We ran hybrid DFT (HSE06) on the (110) face of tetragonal HfTi4N5 (I4/mmm) (6.4 Å film) and found that its electronic density of states near the Fermi level (within about 0.2 eV) is 0.314 states/eV per atom.
We ran hybrid DFT (HSE06) on substitutional Ag on the In site in cubic ZrRhNiIn (F-43m) (1 in 8) and found that its electronic density of states near the Fermi level (within about 0.4 eV) is 0.586 states/eV per atom.
When rhombohedral La2PtPd (R-3m) is calculated with PET-MAD-S 1.6 (machine-learned potential), the C44 is 23.22 GPa, the Hill-averaged Poisson ratio is 0.356, the vL (polycrystal) is 3.215 km s⁻¹, the polycrystalline shear wave velocity is 1.522 km s⁻¹ and the Debye temperature from elastic constants is 169.4 K.
We ran vdW-DF-cx on a (110) film of Zr4FeAg (about 9 Å thick, with Ti for the outermost Zr) and found that its electronic density of states near the Fermi level (within about 0.2 eV) is 1.103 states/eV per atom.
When the (110) face of tetragonal HfZr4Ag (P4/mmm) (8.8 Å film) is calculated with DFT (LDA), the electronic density of states near the Fermi level (within about 0.2 eV) is 1.500 states/eV per atom.
Experimentally, bulk ZnP2 (P41212) has a band gap of 2.18 eV (single crystal, 293 K). We ran HISS on the (010) surface of ZnP2 (Pna21) (5.1 Å film) and found that its computed band gap Eg is 0.0 eV.
When the (010) face of monoclinic YScO4 (Cm) (3.5 Å film) is calculated with HISS, the computed band gap Eg is 5.0 eV.
We ran DFT-PBEsol on orthorhombic NbW3Mo (Fmm2) and found that its lowest optical-branch frequency at the BZ center (negative for an imaginary mode) is 73.86 cm^-1.
When the (100) surface of NpOSe (P4/nmm) (5.7 Å film) is calculated with DFT (r2SCAN), the magnetic moment is 1.0 μB per atom.
When the (010) face of monoclinic BeZn3SeTe3 (Cm) (10.3 Å film) is calculated with HISS, the ionization potential is 6.1 eV.
Measurements on UO3 (Pm-3m) find a band gap of 2.17 eV (experimental value quoted from Idriss). When orthorhombic UO3 (P212121) is calculated with DFT-PBEsol, the computed band gap Eg is 2.0 eV.
We ran DFT-PBEsol on substitutional Al on the Ge site in a sheet of GeSe (11.1% Al) (remark: doubtful) and found that its vacuum work function is 3.6 eV.
We ran PBEsol+D3(BJ) on tetragonal Cs2AgCl7 (I4/mmm) and found that its electron effective mass m* is 0.65 m_0.
We ran PBEsol+DMFT on monoclinic BeCu3Se2Te2 (C2) and found that its largest long-lived d-shell local moment in the paramagnetic state is 0.013 μB, its max. instantaneous d moment is 0.402 μB and its mass enhancement factor is 1.006.
When undoped Cu2MnGeS4 (Pmn21) is measured, the band gap is 1.9 eV. When a neutral Ge-on-Mn antisite in Cu2MnGeS4 (Pmn21) (32-atom cell) is calculated with DFT (r2SCAN), the computed largest eigenvalue gap in the neighborhood of the Fermi level is 0.910 eV and the computed energy gap between occupied and unoccupied states is 0.910 eV.
We ran DFT-PBEsol on the (10-10) surface of Y2CuAl3 (P63/mmc) (14.3 Å film) and found that its electronic density of states near the Fermi level (within about 0.2 eV) is 0.739 states/eV per atom.
When BaAg2SnTe2SSe (P1) is calculated with DFT-PBEsol, the mean bond length at the Te site for 2-fold coordination is 2.718 Å.
We ran hybrid DFT (HSE06) on tetragonal Mo2P (I4/mcm) and found that its electronic density of states near the Fermi level (within about 0.4 eV) is 0.508 states/eV per atom.
We ran DFT (r2SCAN) on the (110) surface of Sr2MgAg (P4/mmm) (11.1 Å film) and found that its surface formation energy is 0.5 J m⁻².
We ran DFT-PBEsol on monoclinic CuTi2Si2 (C2/m) and found that its electronic density of states near the Fermi level (within about 0.4 eV) is 0.567 states/eV per atom.
We ran DFT-PBEsol on substitutional Fe on the Zn site in hexagonal ZnTe (P6422) (1 in 12) (remark: doubtful: the moment doesn't fit the electron count, so bands are partly filled on this k-mesh) and found that its cell spin magnetic moment is 3.784 μB and its largest on-site spin moment is 3.110 μB.
We ran hybrid DFT (HSE06) on substitutional Sb on the Si site in monoclinic Y2Cr2CSi2 (C2/m) (1 in 8) and found that its electronic density of states near the Fermi level (within about 0.4 eV) is 0.338 states/eV per atom.
We ran DFT (LDA) on a neutral Ca monovacancy in tetragonal Ca2SnBi4 (I4/mmm) (28-atom cell, from the pure elements) (remark: doubtful: it includes the strain energy of another functional's geometry) and found that its E_f is 2.7 eV.
We ran DFT (LDA) on a (001) surface slab of AgSnMnTe3 (about 9 Å thick (on the ordered crystal's own axes), with S for the outermost Te) and found that its largest on-site spin moment is 4.192 μB.
We ran hybrid DFT (HSE06) on the (010) surface of BaSr2RhO5 (Immm) (11.9 Å film) and found that its magnetic moment is 0.1 μB per atom.
We ran hybrid DFT (HSE06) on the (100) surface of TiRh5Zn2 (I4/mmm) (7.8 Å film) and found that its vacuum work function is 4.7 eV.
When trigonal Mg3CuAl3Ge2 (P31m) is calculated with hybrid DFT (HSE06), the electronic density of states near the Fermi level (within about 0.4 eV) is 0.225 states/eV per atom.
We ran DFT (r2SCAN) on I substituting for Cl (1-fold site) in K2NbCl6 (P4/mnc) (1 in 24) and found that its electronic density of states near the Fermi level (within about 0.4 eV) is 0.807 states/eV per atom.
We ran HISS+SOC on the (11-20) face of trigonal BaTlAs (P3m1) (9.2 Å film) and found that its CBM depth below vacuum is 2.6 eV.
We ran N12 on a neutral Zr monovacancy in tetragonal Sc2ZrPd3 (P4/mmm) (24-atom cell, from the pure elements) (remark: doubtful: it includes the strain energy of another functional's geometry) and found that its E_f is 2.3 eV.
When monoclinic Cd2Si2P3As (C2) is calculated with DSH, the computed band gap Eg is 1.9 eV.
We ran DFT (r2SCAN) on the (110) surface of TiNbSi4 (F222) (4.1 Å film) (remark: doubtful) and found that its electronic density of states near the Fermi level (within about 0.2 eV) is 0.672 states/eV per atom.